Computed values

formula, space group, observed, theory, volume [Å³/atom]
HLi7N2, #166, -, r2SCAN, 10.6
AgCu2S4Ta, #111, -, r2SCAN, 22.9
CsV3O6(TeO3)2, P63, -, r2SCAN, 14.5
Li4NpO5, I4/m, -, r2SCAN, 9.8
TlGe3TeBr5, P3m1, -, optB86b-vdW, 30.2
Th2COF2, P-4m2, -, HSE06, 16.2
LiBO2, C2, LiBO2 (P21/c): volume 9.26 Å³/atom (diffraction), r2SCAN, 8.0
Al3C3Mg3N, #156, -, r2SCAN, 11.4